Ba5Ta4O15 in P-3m1, No. 164 by revPBE -> volume 15.1 Å³ per atom [observed: volume = 14.29 Å³/atom (298 K, diffraction)]
double perovskite Ca2AlTaO6 by B3LYP -> static dielectric constant 23.4 [observed: Ca(Al0.5Ta0.5)O3 (alloy, perovskite, P21/c): static permittivity = 20 (ceramic, microwave frequency)]
Er-211 (BaEr2CuO5) in Pnma, No. 62 by revPBE (remark: of the electrons alone, at long wavelengths) -> refractive index 2.49, birefringence 0.501
orthorhombic silicon monophosphide in Cmc2_1, No. 36 by r²SCANh -> computed least direct gap 2.27 eV [observed: band gap = 1.71 eV]